Simulation summary

At the DFT-PBEsol level, AlPTe3Se (P1) (remark: doubtful: the gap is so narrow that the bands may be crossed or inverted) shows a theoretical smallest direct gap of 0.607 eV.
According to HSE06+D3, B2ClBr5 (Pm) (at 8 GPa) has a volume of 21.3 Å³ per atom.
At the r2SCAN0 level, CsNa2P (Pmmn) shows a theoretical band gap of 1.82 eV.
According to DFT (r2SCAN), Mg3ZnO4 (Cmmm) has a volume of 9.4 Å³ per atom.
At the HISS+SOC level, NbMoSe3Te (P3m1) (ε_biax = -3% in the (0001) plane) shows a density of states within about 0.2 eV of the Fermi level of 0.348 states/eV per atom.
At the LAK level, Y2C electride (R-3m) shows a density of states within about 0.2 eV of the Fermi level of 0.593 states/eV per atom and a mean Fermi velocity of 1.949 10⁵ m/s.
At the PET-MAD-S 1.6 (machine-learned potential) level, SrCuIn3 (I4mm) shows an elastic constant C44 of 32.70 GPa, a Poisson's ratio (Hill average) of 0.277, a longitudinal speed of sound in a polycrystal of 3.682 km/s, a transverse speed of sound in a polycrystal of 2.044 km/s and an elastic Debye temperature of 232.5 K.
According to DFT-PBEsol, BaHfAs2O8 (C2/m) (at 8 GPa) has a lowest optical phonon at the zone centre (negative if imaginary) of 37.15 cm⁻¹, a mean electronic relative permittivity of 3.598 and a long-wavelength refractive index (mean over directions) of 1.897.
According to hybrid DFT (HSE06), V6WSi (Pm-3) has an energy of formation of -0.26 eV per atom.
At the PET-MAD-S 1.6 (machine-learned potential) level, Ba2Ca2Ag4As3P (Cm) shows a shear modulus (Hill average) of 31.75 GPa, a Young's modulus (Hill average) of 79.94 GPa, a highest zone-centre vibration of the computed cell of 247.7 cm⁻¹, an energy of mixing from BaCaAg2As2 and BaCaAg2P2 in the P-3m1 structure of 2.034 meV/atom, a Poisson's ratio (Hill average) of 0.259 and a longitudinal speed of sound in a polycrystal of 4.073 km/s.
At the optB88-vdW level, MoRuAu (I4mm) shows an energy of formation of 0.19 eV per atom.
According to DD-r2SCANH, HgBe3S3Se (R3m) (-1% uniaxial strain parallel to [11-20]) has a theoretical smallest direct gap of 2.554 eV.
According to PET-OMAD-S (machine-learned potential), La6P2SeS3 (C2) has a volume of 25.8 Å³ per atom.
According to DFT (r2SCAN), CuAl3 (C2/m) has a density of states within about 0.2 eV of the Fermi level of 0.333 states/eV per atom, a mean Fermi velocity of 11.41 10⁵ m/s, a Drude plasma energy (mean over directions) of 9.684 eV and a resistivity times mean free path, ρλ (mean over directions) of 6.891 10⁻¹⁶ Ω m².
According to DFT (LDA), Sc2InAl2N5 (R-3m) (remark: doubtful: it includes the strain energy of another functional's geometry) has an energy of formation of -1.49 eV per atom.
At the DFT-PBEsol level, GaBP2 (P-4m2) (-1% uniaxial strain parallel to [001]) shows a lowest optical phonon at the zone centre (negative if imaginary) of 160.8 cm⁻¹, a mean lattice thermal conductivity at 300 K of 80.64 W/(m K), a lattice thermal conductivity across the c axis at 300 K of 89.26 W/(m K), a lattice thermal conductivity along the c axis at 300 K of 63.40 W/(m K) and a mean lattice thermal conductivity at 300 K with a single isotope of each element of 88.24 W/(m K).
At the BEEF-vdW level, Sr2SeH2 (P-3m1) shows an elastic constant C13 of 22.23 GPa, an elastic constant C33 of 70.11 GPa, an elastic constant C44 of 27.72 GPa, a Poisson's ratio (Hill average) of 0.218, a longitudinal speed of sound in a polycrystal of 4.295 km/s and a transverse speed of sound in a polycrystal of 2.578 km/s.
According to hybrid DFT (HSE06), BaSrZrPdO6 (F-43m) (remark: doubtful: the cell and its end members may not have kept one structure) has an energy of mixing from Ba2ZrPdO6 and Sr2ZrPdO6 in the Fm-3m structure of 4.585 meV/atom.
At the DFT (r2SCAN) level, Mg2Zn3S3Te2 (R3m) (-1% uniaxial strain parallel to [1-100]) shows an energy relative to the unstrained cell of 0.528 meV/atom and a uniaxial stress, positive in tension of -0.692 GPa.
At the SevenNet-l3i5+D3(BJ) (machine-learned potential) level, BiNO2F6 (Cmmm) shows a lowest optical phonon at the zone centre (negative if imaginary) of -37.99 cm⁻¹.
According to SG4, ilmenite-type ZnTiO3 (R-3) (+2.4% biaxial strain in (0001), no Poisson relaxation) has a static permittivity of 32.7. In experiments on unstrained ZnTiO3 (ilmenite, R-3), the static permittivity is 19 (ceramic, microwave, 10 GHz).
At the DFT-PBEsol level, PbZn2Te3 (Imm2) shows an energy of formation of -0.26 eV per atom.
At the PET-OMat-S (machine-learned potential) level, TiWPtAl3 (Amm2) shows a volume of 15.3 Å³ per atom.
At the rev-vdW-DF2 level, GeTe (Cmc21) (constrained to the SiTe lattice) shows a density of states within about 0.2 eV of the Fermi level of 0.221 states/eV per atom and a mean Fermi velocity of 3.357 10⁵ m/s.
According to PET-OMat-S (machine-learned potential), Mn2CoSi (F-43m) (constrained to the Mn2RuSi lattice) has a lowest optical phonon at the zone centre (negative if imaginary) of 217.4 cm⁻¹.
According to DFT-PBEsol, Mg2ZrS2O2 (Cm) has a longitudinal speed of sound in a polycrystal of 6.276 km/s, a transverse speed of sound in a polycrystal of 3.094 km/s and an elastic Debye temperature of 399.0 K.
At the DFT (r2SCAN) level, Y2ZrInO (P4/mmm) shows a lattice constant a of 4.839 Å, a lattice constant c of 4.403 Å, a density of 6.440 g/cm³ and a mean distance to the nearest neighbour of 2.503 Å.
At the DFT-PBEsol level, Ni2Ga2Al (P-3m1) shows a lowest optical phonon at the zone centre (negative if imaginary) of 149.2 cm⁻¹.
At the DFT-PBEsol level, PdAuIn2 (P4/mmm) shows a resistivity times mean free path, ρλ (mean over directions) of 11.62 10⁻¹⁶ Ω m², a resistivity times mean free path, ρλ (in the basal plane) of 11.25 10⁻¹⁶ Ω m², a resistivity times mean free path, ρλ (along c) of 12.44 10⁻¹⁶ Ω m², a Poisson's ratio (Hill average) of 0.436, a longitudinal speed of sound in a polycrystal of 3.346 km/s and a transverse speed of sound in a polycrystal of 1.126 km/s.
At the RS-DDH level, β-InSe (P63/mmc) (+0.5% uniaxial strain parallel to [11-20]) shows a theoretical band gap of 1.24 eV. In experiments on unstrained InSe (P63/mmc), the band gap is 1.28 eV.
At the optB88-vdW level, Ge5Si (P21) (remark: doubtful: it includes the strain energy of another functional's geometry) shows an energy of formation of 0.17 eV per atom.
According to r2SCAN+D4, In2Sb2SeSTe4 (P2/m) has a density of states within about 0.2 eV of the Fermi level of 0.323 states/eV per atom.